DFT-PBEsol gives Ni4AgPdSn8 [C2/m] (-3% biaxial strain in the (001) plane) a V/N of 18.6 Å³ per atom.

PET-MAD-S 1.6 (machine-learned potential) predicts that KO3I [P21/m, No. 11] has a V/N of 19.2 Å³ per atom. In the lab, KO3I (P1) shows a volume of 17.76 Å³/atom (diffraction).